{"compound": "BiLi3F6", "space_group": "P21/m, No. 11", "method": "HSE06 hybrid DFT", "calculated band gap [eV]": 6.53}
{"compound": "potassium hexafluorophosphate", "space_group": "R-3, No. 148", "method": "an optimally tuned hybrid", "calculated band gap [eV]": 14.43}
{"compound": "AlTeI7", "space_group": "P-1, No. 2", "method": "HSE06 hybrid DFT", "calculated band gap [eV]": 2.19}
{"compound": "Y4SrBa2O9", "space_group": "R3, No. 146", "method": "r2SCAN meta-GGA", "calculated band gap [eV]": 4.36}
{"compound": "Ag2GeS3", "space_group": "Cmc21, No. 36", "method": "HSE06 hybrid DFT", "calculated band gap [eV]": 1.64, "observed": "optical gap 2.04 eV (extrapolated as for an indirect gap, at an unstated temperature, by diffuse reflectance, on a polycrystalline sample)"}
{"compound": "potassium hexafluorobromate(V)", "space_group": "R-3m, No. 166", "method": "PBE0", "calculated band gap [eV]": 6.01}
{"compound": "neodymium orthoniobate", "space_group": "C2/c, No. 15", "method": "r2SCAN meta-GGA", "remark": "4f levels left out", "calculated band gap [eV]": 4.20}
{"compound": "ordered PdSe0.5S1.5", "space_group": "P1, No. 1", "method": "DD-r²SCANH with spin-orbit coupling", "calculated band gap [eV]": 1.13}